{"formula": "orthorhombic Na3AlP2", "sg": "Ibam, orthorhombic", "xc": "HSE06", "calculated minimum direct band gap [eV]": 2.34}
{"formula": "CuSiB6", "sg": "Pbcn", "xc": "HSEsol", "calculated minimum direct band gap [eV]": 1.95, "density [g/cm3]": 3.72, "E_compound − E_competing phases [meV per atom]": 36}
{"formula": "MnAlF5", "sg": "Cmcm", "xc": "PBE", "calculated minimum direct band gap [eV]": 2.76}
{"formula": "monoclinic ScWO4", "sg": "C2/m, monoclinic", "xc": "r2SCANh", "calculated minimum direct band gap [eV]": 1.92, "density [g/cm3]": 7.09, "E_compound − E_competing phases [meV per atom]": 21}
{"formula": "monoclinic ThTi2O6", "sg": "C2/m, monoclinic", "xc": "HSE06", "calculated minimum direct band gap [eV]": 4.94}
{"formula": "cubic KCaBi", "sg": "F-43m, cubic", "xc": "HSE06", "calculated minimum direct band gap [eV]": 1.48}
{"formula": "cubic SmN", "sg": "Fm-3m, cubic", "xc": "HSE06", "remark": "4f levels left out", "calculated minimum direct band gap [eV]": 0.84, "expt.": "SmN (rock salt, Fm-3m): smallest direct gap 1.0 eV (film, 300 K, optical reflection and transmission)"}
{"formula": "monoclinic CsCdI3", "sg": "C2/m, monoclinic", "xc": "HSE06", "calculated minimum direct band gap [eV]": 4.07, "density [g/cm3]": 3.52, "E_compound − E_competing phases [meV per atom]": 20}
{"formula": "tetragonal ErMoO4", "sg": "P4/nmm, tetragonal", "xc": "HSE06", "remark": "4f levels left out", "calculated minimum direct band gap [eV]": 3.06}
{"formula": "rhombohedral Li2V5F12", "sg": "R-3, rhombohedral", "xc": "r2SCAN+U", "calculated minimum direct band gap [eV]": 3.12}
{"formula": "orthorhombic Rb2SiO3", "sg": "Cmcm, orthorhombic", "xc": "HSE06", "calculated minimum direct band gap [eV]": 5.17, "density [g/cm3]": 3.67}
{"formula": "cubic Ac2CoMnO6", "sg": "Fm-3m, cubic", "xc": "r2SCAN+U", "calculated minimum direct band gap [eV]": 2.08}
{"formula": "Li2AgLuCl6", "sg": "C2", "xc": "HSE06", "calculated minimum direct band gap [eV]": 5.39}
{"formula": "tetragonal Ba2Cu2CoO2S2", "sg": "I4/mmm, tetragonal", "xc": "HSE06", "calculated minimum direct band gap [eV]": 2.36}
{"formula": "orthorhombic RbAcCdTe3", "sg": "Cmcm, orthorhombic", "xc": "HSE06", "calculated minimum direct band gap [eV]": 2.43}
{"formula": "monoclinic HgF4", "sg": "P21/c, monoclinic", "xc": "optB86b-vdW", "calculated minimum direct band gap [eV]": 1.44}